crystal, symmetry, case, method, remark, result, expt.
NaCl-type CdS, -, -, HSE06, -, onset energy of strong light absorption (abs. coeff. 10/μm) 3.450 eV; R(589 nm) 23.42 %; refractive index at 589 nm 2.876; imaginary refractive index (589 nm) 0.000; refractive index at 193 nm 1.638; imaginary refractive index (193 nm) 1.872, "CdS (P63mc): refractive index 2.34 (single crystal, typical approximate value)"
Sc3Ag2Ga4 (110) surface, C2/m, 11.8 Å thin film, r²SCAN, -, density of states within about 0.2 eV of the Fermi energy 0.456 states/eV per atom, -
Ti3VMoC5, Cm, -, r²SCAN, -, D_calc 5.896 g/cm³; average nearest-neighbour interatomic distance 2.109 angstrom; unit-cell parameter a 9.583 angstrom; unit cell dimension b 4.297 angstrom; lattice constant c 6.768 angstrom; lattice angle β of the conventional cell 134.9 degrees, -
NaLiTe (100) surface, P4/nmm, 9.0 Å thin film, rMS-RPBEl, doubtful: it includes the strain energy of another functional's geometry, surface energy σ 0.34 J m⁻², -
Sc2CuGa3, P3m1, "(11-20) surface, 4.2 Å film", r²SCAN, -, density of states within about 0.2 eV of the Fermi energy 0.801 states/eV per atom, -
ω-WB2, -, "Ir-for-W substitution, 1 of 16 replaced", PBEsol, -, energy of substitution 1.80 eV, -
W3MoSSe7, Pm, "neutral Se vacancy (site 3 of 7), 24-atom supercell, elemental reference states", SevenNet-0 (machine-learned potential), doubtful: it includes the strain energy of another functional's geometry, energy of formation 2.67 eV, -
hexagonal Sb2Te, P-3m1, "Fe substituting for Sb (site 2 of 3), 1 in 24", r2SCAN+rVV10, -, total spin magnetic moment of the cell 4.02 Bohr magnetons; highest spin magnetic moment among all atomic sites 3.409 Bohr magnetons, -
SrLaAgIn (110) surface, F-43m, 8.2 Å thin film, HSE06, doubtful, density of states within about 0.2 eV of the Fermi energy 0.619 states/eV per atom, -
AuGaTe2, Ibam, "nanosheet, layer count 1", PBEsol+D3, -, ionization energy 5.17 eV, -
Ca2CuNiSi4, Imm2, -, PET-OMat-S (machine-learned potential), -, cell volume per atom 18.1 Å3/atom, -
Zr3GeO8, I-42m, "Pb-for-Ge substitution, 1 of 4 replaced", HSE06, -, energy of substitution 3.97 eV, -
MgAgCu2, I4/mmm, "(100) surface, 5.8 Å film", LDA, doubtful: it includes the strain energy of another functional's geometry, surface energy σ 1.53 J m⁻², -
BaMgO2 (001) surface, Pnma, 12.0 Å thin film, HSE06, -, ionization energy 5.70 eV, -
BiNbO4, P-1, "Sb-for-Bi substitution (6-fold site), 1 of 4 replaced", HSE06, -, computed largest energy gap near the Fermi level 3.767 eV; computed HOMO-LUMO gap 3.767 eV, "undoped BiNbO4 (P-1): band gap 3.36 eV (powder, diffuse reflectance)"
Pd4Cu3Al2 (10-11) surface, P-3m1, 9.9 Å thin film, BEEF-vdW, doubtful, density of states within about 0.2 eV of the Fermi energy 0.415 states/eV per atom, -
Y2Pt3PdGe4, C222, "Ag-for-Pt substitution (4-fold site), 1 of 9 replaced", optPBE-vdW, -, density of states within about 0.4 eV of the Fermi energy 0.464 states/eV per atom, -
Ga2SnI6, R3, "sheet, 2 layers", HISS, -, computed lowest direct band-gap energy E_dir 3.180 eV, -
CdHgZn2S4, P-42m, "Al-for-Zn substitution, 1 of 8 replaced", HSE06, doubtful: it includes the strain energy of another functional's geometry, energy of substitution 0.50 eV, -
Cs3TeO3F3, R3, "S-for-O substitution, 1 of 9 replaced", DD-PBE0, -, computed largest energy gap near the Fermi level 5.699 eV; computed HOMO-LUMO gap 5.699 eV, -
HfTi3Mo2C4N2, C2, -, r2SCAN+SOC, doubtful: it includes the strain energy of another functional's geometry, E_form -0.99 eV atom⁻¹, -
1T-PtS2, P-3m1, "Nb substituting for Pt, 1 in 9", LDA, doubtful, total spin magnetic moment of the cell 0.325 Bohr magnetons; highest spin magnetic moment among all atomic sites 0.086 Bohr magnetons, -
Cd4MnSe4Te, I-4, -, HLE16, -, highest spin magnetic moment among all atomic sites 4.560 Bohr magnetons, -
Zr2Pd2Cu2GaAl, P-4m2, "neutral Cu vacancy, 32-atom supercell, elemental reference states", PBEsol, -, energy of formation 0.52 eV, -
PtAu2, I4/mmm, "neutral interstitial Au, 27-atom supercell, Pt-rich conditions", HSE06, doubtful: it includes the strain energy of another functional's geometry, energy of formation 6.12 eV, -
AuAgCu2 (110) surface, Pmmm, 8.8 Å thin film, PBEsol, -, work function φ 4.91 eV, -
NiCuAl2, Fm-3m, "(110) surface, 6.2 Å film", HISS, -, computed E_gap 0.00 eV, -
Al2In2AsSb3, C2, -, MACE-MPA-0 (machine-learned potential), -, cell volume per atom 31.0 Å3/atom, -
Ge3SiC, Cm, "N-for-C substitution (next to 3 Ge and 1 Si), 1 of 6 replaced", r²SCAN, -, density of states within about 0.4 eV of the Fermi energy 0.100 states/eV per atom, -
kermesite (Sb2OS2), P-1, "nanosheet, layer count 1", r2SCAN+D3(BJ), -, conduction band minimum below the vacuum level 3.31 eV, -
LaVO4, P4/nbm, -, HISS, -, computed lowest direct band-gap energy E_dir 4.873 eV, -
Ca6InO8, Fm-3m, -, HSEsol, -, density of states within about 0.4 eV of the Fermi energy 0.345 states/eV per atom, -